Computed values

Formula, Symmetry, Case, lab value, Method, Remark, Result
magnesium mercury zinc telluride Mg2HgZn2Te5, R3m, "(11-20) slab, 9.0 Å thick film", -, PET-OMat-S (machine-learned potential), -, surface energy 0.21 J/m²
Hf2S2SeTe, Pm, "two-dimensional (2D) nanosheet, number of layers: 1", -, rev-vdW-DF2, doubtful, work function 5.13 eV
Mo2S3Se, P3m1, "point defect P_S (site 1 of 3), 16.7% P substitution", -, LDA, doubtful, net spin moment of the cell 0.171 μB; largest spin moment on one atom 0.098 μB
TiAu2 intermetallic, I4/mmm, "(001) slab, 16.9 Å thick film", -, r²SCAN, -, magnetic moment 0.26 μB per atom
CdSb2, Pna21, "(100) surface, 17.0 Å film", -, PET-OMAD-S (machine-learned potential), -, surface energy 0.24 J/m²
β-Li2SO4, P21/c, -, formation enthalpy = -343.1 kcal/mol (β), PBE, -, formation energy -1.81 eV per atom
aluminum nitride AlN, Fm-3m, -, "AlN (2H, P63mc): band gap = 6.2 eV (direct)", PBEsol, -, calculated widest gap near the Fermi level 4.446 eV; calculated gap between filled and empty levels 4.446 eV
titanium manganese boride Ti2MnB6, R-3m, -, -, PBE, -, highest zone-centre vibration of the computed cell 919.5 cm⁻¹; Poisson's ratio (Hill average) 0.157; longitudinal speed of sound in a polycrystal 10.27 km/s; transverse speed of sound in a polycrystal 6.550 km/s; elastic Debye temperature 1057 K
Mg2O4Si, Pbam, "(010) slab, 13.2 Å thick film", -, MACE-MPA-0 (machine-learned potential), -, surface energy 1.43 J/m²
CoRu2Al3 intermetallic, P-3m1, -, -, PBEsol, -, volume 12.6 Å³ per atom
B1 SY, -, "(001) slab, 13.8 Å thick film", -, PBE+SOC, -, work function 2.46 eV
CsCl-type BrRb, Pm-3m, -, "BrRb (NaCl structure, Fm-3m): band gap = 7.51 eV", PBE0@PBE, -, calculated smallest direct gap 6.288 eV
ClOV, Pmmn, "two-dimensional (2D) nanosheet, 2-layer slab", -, r²SCAN, -, largest spin moment on one atom 1.874 μB
C3GeTi4, P-43m, -, -, r2SCAN+rVV10, -, calculated gap between filled and empty levels 0.000 eV
Si2N2O, Cmc21, "neutral Si vacancy, 30-atom cell", -, revPBE+D3(BJ), -, calculated widest gap near the Fermi level 4.663 eV; calculated gap between filled and empty levels 0.432 eV
MnP-type NiSi, Pnma, -, "formation enthalpy = -20.6 kcal/mol, or -0.447 eV/atom (298 K)", PBE, -, formation energy -0.50 eV per atom
stishovite (O2Si), -, -, "optical gap = 8.75 eV (single crystal, 290 K, optical absorption threshold)", PBE0@PBE, -, calculated widest gap near the Fermi level 8.437 eV; calculated gap between filled and empty levels 8.437 eV
thallium oxide Tl2O, -, "neutral point defect V_Tl in a sheet, O-rich case, periodic cell with 36 atoms", -, r²SCAN, -, formation energy 0.59 eV
HgSSeZn, P3m1, "neutral point defect S_Se (next to 4 Zn), cell size N_atoms = 32", -, PBEsol, -, mean outward shift of the defect site's first shell of neighbours -0.082 Å; largest shift of a host atom 0.085 Å
K2PPb2Sb, P3m1, "(11-20) slab, 8.9 Å thick film", -, LDA, -, calculated band gap 0.38 eV
beryllium zinc oxide Be3ZnO4, Amm2, -, -, PBE, -, lattice constant a 2.799 Å; lattice constant b 6.794 Å; lattice constant c 7.273 Å
α-PbO2-type GeO2, Pbcn, "neutral O vacancy, 24-atom cell, O-rich", -, PBEsol, -, formation energy 4.40 eV
P-AuBr, -, "two-dimensional (2D) nanosheet, 2-layer slab", -, PBEsol+D3(BJ), -, electron affinity 3.61 eV
copper hydride CuH2, P42/mnm, "(100) slab, 8.3 Å thick film", -, LDA, -, work function 5.50 eV